Calculations on Sn2Hg3Cs2 (I2_13, cubic) with DFT-PBE yield a calculated least direct gap of 0.13 eV.
With DFT-HSE06, we obtain for TaNaF4 (P2_1/c, monoclinic) a calculated least direct gap of 2.29 eV.
Calculations on BAsH2 (P2_13, cubic) with DFT-HSE06 yield a calculated least direct gap of 4.24 eV.
Calculations on CrO3 (Ama2, orthorhombic) with r²SCAN+U yield a calculated least direct gap of 2.46 eV. Experiment gives it an optical gap of 2.0 eV.
With DFT-HSE06, we obtain for BPSe3 (P2_13, cubic) a calculated least direct gap of 2.98 eV.
With DFT-HSE06, we obtain for LaIF2 (R-3m, rhombohedral) a calculated least direct gap of 4.74 eV.
With DFT-HSE06, we obtain for BiTeCl (P3m1, trigonal) a calculated least direct gap of 1.92 eV. When BiTeCl (polar hexagonal layered, P63mc) is measured, the band gap is 0.7 eV (optical spectroscopy).
With DFT-HSE06, we obtain for BiBr (C2/m, monoclinic) a calculated least direct gap of 1.44 eV.
With DFT-PBE, we obtain for Rh2CoO4 (Fd-3m, cubic) a calculated least direct gap of 0.45 eV.
With r²SCANh, we obtain for LiKSiF6 (P312, trigonal) a calculated least direct gap of 9.54 eV, a density of 2.58 g/cm³ and an energy above competing phases of 8 meV/atom.
With DFT-r2SCAN, we obtain for GaSr2SbO6 (R-3, rhombohedral) a calculated least direct gap of 2.32 eV.
Calculations on Co2NiO4 (Imma, orthorhombic) with DFT-HSE06 yield a calculated least direct gap of 1.64 eV, a density of 5.99 g/cm³ and an energy above competing phases of 50 meV/atom. Measurements on Co2NiO4 (spinel, Fd-3m) find a density of 5.99 g/cm³ (powder, theoretical (X-ray) density).
Calculations on PtKIO6 (P312, trigonal) with DFT-HSE06 yield a calculated least direct gap of 3.93 eV.
Calculations on CePbCl6 (P-31c, trigonal) with DFT-HSE06 yield a calculated least direct gap of 2.16 eV.
Calculations on RhPdS2I2 (C2/m, monoclinic) with DFT-HSE06 yield a calculated least direct gap of 0.79 eV.
Calculations on HfGa4O8 (C2/m, monoclinic) with DFT-HSE06 yield a calculated least direct gap of 4.75 eV, a density of 6.37 g/cm³ and an energy above competing phases of 23 meV/atom.
Calculations on TaSrF7 (R3m, rhombohedral) with PBE0 yield a calculated least direct gap of 8.83 eV, a density of 4.19 g/cm³ and an energy above competing phases of 24 meV/atom.
With DFT-HSE06, we obtain for SnInLiTe4 (I-4, tetragonal) a calculated least direct gap of 1.71 eV.
Calculations on TiZnPb2O5 (P4mm, tetragonal) with DFT-HSE06 yield a calculated least direct gap of 2.09 eV.
With r²SCANh, we obtain for AgCuS (Cmcm) a calculated least direct gap of 1.03 eV, a density of 6.10 g/cm³ and an energy above competing phases of -12 meV/atom. In experiments on it, the density is 6.33 g/cm³ (stromeyerite, calculated from X-ray cell). In experiments on AgCuS (room-temperature orthorhombic (beta), Cmc21), the band gap is 1.25 eV (powder, 300 K, diffuse reflectance).
Calculations on defect chalcopyrite Al2HgSe4 with DFT-HSE06 yield a calculated least direct gap of 2.46 eV.
With DFT-HSE06, we obtain for LaTh2PS4 (Pna21) a calculated least direct gap of 1.28 eV and a calculated band gap with spin-orbit coupling of 1.20 eV.
With DFT-HSE06, we obtain for BaO2 (P6_3/mmc, hexagonal) a calculated least direct gap of 4.05 eV.
With DFT-HSE06, we obtain for Pb2Au4SeS3 (C2) a calculated least direct gap of 2.02 eV.